## triclinic C10H20MgO12 in P-1, #2, under an applied pressure of 0.5 GPa
rVV10 results
volume per atom: 8.3 Å3/atom
measured: C10H20MgO12 (P-1) at ambient pressure: volume = 8.84 Å³/atom (296 K, diffraction)

## tetragonal intermetallic MnPd8 in I4/mmm, #139, (110) plane strained biaxially by -1%
PET-OMat-S (machine-learned potential) results
volume per atom: 15.1 Å3/atom

## monoclinic scandium indium aluminum nitride (Sc2In2Al3N7) in Cm, #8
r²SCAN results
volume per atom: 10.6 Å3/atom

## hexagonal CHCl3 in P6_3, #173, under an applied pressure of 3 GPa
PET-OMat-S+D3(BJ) (machine-learned potential) results
volume per atom: 17.0 Å3/atom